Calculated properties

C20H16Br2 (P-1), at 6 GPa by rVV10 (remark: doubtful: the cell isn't fully relaxed) → volume 8.3 Å³/atom; vs measured: C20H16Br2 (P-1) at ambient pressure: volume 10.60 Å³/atom (133 K, diffraction)